Computed values

Compound & Symmetry & System & Theory & Remark & Result & measured \\
\hline
a-In–Ga–Zn–O with cation ratio In:Ga:Zn = 1:1:4 & - & Zn atom (bonded to 4 O; 3.97 Å from the defect) at interstitial H (charge +1; as a hydroxyl; nearest metals Zn at 2.3 Å, Zn at 2.5 Å, Zn at 2.5 Å, In at 2.6 Å and Ga at 2.7 Å) & r²SCAN & not checked against measurements; a learned potential made the glass; without the cell's charged background, about 0.2 eV higher per unit of positive charge; with the core hole its sign may differ & Zn 1s binding energy shift without final-state effects, relative to the Zn average in the defect-free film -0.04 eV; initial-state zinc 1s core-electron binding energy minus that of the same atom without the defect 0.05 eV & - \\
Sr$_{2}$TiO$_{4}$ in the Ruddlesden-Popper structure & - & (001) film at +3% biaxial strain, space group Fmm2 & r2SCAN+rVV10 & not checked against measurements; functionals give different space groups & effective coordination number of Ti 5.8; maximum displacement of titanium atoms from their ideal sites 0.11 Å; maximum displacement of oxygen atoms from their ideal sites 0.05 Å & - \\
HF adsorbed on Ru(0001) with an O precoverage of 9.8 nm⁻² & - & periodic surface cell of 1.02 square nanometres & RPBE//rev-vdW-DF2 & the same calculation in rev-vdW-DF2 missed its lab check on clean surfaces; it binds differently on the clean surface & E$_{ads}$ − E$_{ads}$(clean surface), positive if weaker -0.04 eV & - \\
O-deficient, Mn-doped monoclinic HfO$_{2}$ (P21/c), 9.38% of cation sites holding Mn and 4.69% of O sites empty for charge neutrality & - & zero stress, one Hf$_{29}$Mn$_{3}$O$_{61}$ special quasirandom structure (SQS) & r2SCAN+rVV10 & - & ε$_{r}$^S (static, mean) 16.6; minimum principal static dielectric constant (clamped, constant strain) 14.7; second-largest principal static permittivity at constant strain 17.3; largest principal static relative permittivity ε^S 17.9 & - \\
the gas-phase dissociative ionization e⁻ + Nb(NH2) → Nb⁺ + NH2 + 2 e⁻ & - & - & CCSD(T)//ωB97X-D3(BJ) & not checked against measurements; an atom's spin-orbit lowering may be too small & minimum energy thermochemically required for the reaction at 0 K 10.67 eV & - \\
carbon & Fd$\bar{3}$m & $\mathrm{Te_{C}}$, [defect] = 1×10²⁰ cm⁻³, q = +2, ignoring scattering from mobile carriers & r2SCAN + T-matrix and Boltzmann transport & this method missed its lab check on dopants that give free carriers & mean defect-induced phonon scattering rate at 4 THz 9.5 ns⁻¹; mean defect-induced phonon scattering rate at 6 THz 500 ns⁻¹; mean defect-induced phonon scattering rate at 8 THz 310 ns⁻¹; mean defect-induced phonon scattering rate at 12 THz 77 ns⁻¹; mean defect-induced phonon scattering rate at 16 THz 110 ns⁻¹; mean defect-induced phonon scattering rate at 24 THz 110 ns⁻¹ & - \\
Re3N & P-6m2 & - & RPBE & - & length of lattice vector a 2.839 Å; unit-cell edge length c 7.193 Å & a = 2.811, c = 7.154 Å \\
siloxane-bridged α-quartz SiO$_{2}$(0001) with 2.8 HCl/nm² adsorbed on the bare surface & - & in-plane supercell area: 1.44 nm2 & r2SCAN+rVV10 & a rebuilt layer, which a real surface needn't reach & initial mean Bader charge of surface Si later bonded to 1 added Cl 3.35 e; mean QTAIM (Bader) atomic charge of surface Si in the modified surface, 1 added Cl attached 3.30 e; starting mean length of the surviving Si–O back bonds at surface Si to which 1 added Cl will be bonded 1.607 Å; mean d(Si–O) of intact back bonds, post-modification, surface Si with 1 added Cl 1.610 Å & - \\
a-In–Ga–Zn–O with cation ratio In:Ga:Zn = 3:1:2 & - & O atom (bonded to 1 Ga and 3 Zn; 3.49 Å from the defect) at interstitial H (charge -1; as a hydroxyl; nearest metals Zn at 2.2 Å, In at 2.5 Å, In at 2.7 Å, Ga at 3.3 Å and Ga at 3.3 Å) & LAK on r2SCAN geometries & such values missed their lab check; a learned potential made the glass; the structure isn't a minimum in HSE06; it may ionize in a larger cell; metals trap two of the electrons, and in HSE06 such forms are almost never as stable as charge +1; includes a lasting rearrangement of the glass & oxygen-17 quadrupolar coupling C_Q 3.14 MHz & - \\
nickel monoaluminide & Pm$\bar{3}$m & (501) slab, miscut from aluminum-terminated (100), not reconstructed, energetically preferred edge in PBEsol at the middle of the chemical potential range, most undercoordinated atom Al with 8 neighbors, 0.5 Al atoms per period short of the bulk-plus-terrace count & PBEsol & not checked against measurements & vacuum work function 4.17 eV & NiAl (CsCl structure (B2), Pm-3m): work function = 4.81 eV ((110) face, photoemission low-energy cutoff) \\
gaseous NCl2⁺ & - & singlet, cation of: nitrogen dichloride & B2GP-PLYP-D3(BJ)//ωB97X-D3(BJ) & - & S–T gap E$_{triplet}$ − E$_{singlet}$ (without ZPVE) 0.55 eV & - \\
gaseous ZnHI & - & name: hydridoiodozinc & ωB97M-V//ωB97X-D3(BJ) & - & iodine 5p content of the orbital vacated by vertical electron removal 98 %; √⟨r²⟩ of the orbital emptied upon vertical ionization 1.5 Å & - \\
amorphous InGaZnO$_{4}$ & - & Zn atom (bonded to 4 O; 2.94 Å from the defect) at interstitial H (charge +1; as a hydroxyl; nearest metals Ga at 2.5 Å, Zn at 2.5 Å, Zn at 2.7 Å, Ga at 2.7 Å and Ga at 2.8 Å) & LAK on r2SCAN geometries & such values missed their lab check; a learned potential made the glass; includes a lasting rearrangement of the glass & ⁶⁷Zn NMR quadrupolar coupling parameter C_Q -20.5 MHz & - \\
Mg at the Σ5 (001) twist grain boundary in fcc Rh & - & substitutional at the most compressed Rh site, one solute per 0.72 nm² & r²SCAN & this method missed its lab check & solute segregation energy, referenced to a substitutional site in bulk Rh (negative values favour segregation) 0.00 eV & - \\
W(CH$_{3}$NCH$_{2}$) on W(110) & - & - & RPBE//rev-vdW-DF2 & the same calculation in rev-vdW-DF2 missed its lab check & ΔE$_{f}$ [W(s), CH$_{4}$(g), NH$_{3}$(g), H$_{2}$(g) reference] 3.11 eV & - \\
wurtzite gallium mononitride & - & $\mathrm{Au_{Ga}}$ & r2SCAN with HSE06 band edges & - & highest stable charge state 1 e; minimum stable charge q$_{min}$ -2 e & - \\